First-principles data

At the r²SCAN level, CrTiTaO6 [P312] shows a volume of 10.4 Å³ per atom.

According to r²SCAN, rhombohedral Hf$_{3}$Be$_{2}$C$_{4}$ [R-3m] has a volume of 10.7 Å³ per atom.

According to r²SCAN, double perovskite Cs2AgInF6 [Fm-3m] has a volume of 18.6 Å³ per atom.

At the PBEsol level, tetragonal TaMoN [P4/nmm] shows a volume of 12.1 Å³ per atom. Experiment gives it a volume of 12.34 Å³/atom (diffraction).

According to r²SCAN+rVV10, orthorhombic KNaGa$_{2}$Bi$_{2}$Sb$_{6}$ [Pmn2$_{1}$] has a volume of 31.9 Å³ per atom.

According to r²SCAN, BeZn8As6 [Cmm2] has a volume of 18.8 Å³ per atom.

At the r²SCAN+rVV10 level, tetragonal BaCaSi [P4/nmm] shows a volume of 33.3 Å³ per atom.

At the r²SCAN level, Y2Sc2Te2Se3S2 [P-1] shows a volume of 26.2 Å³ per atom.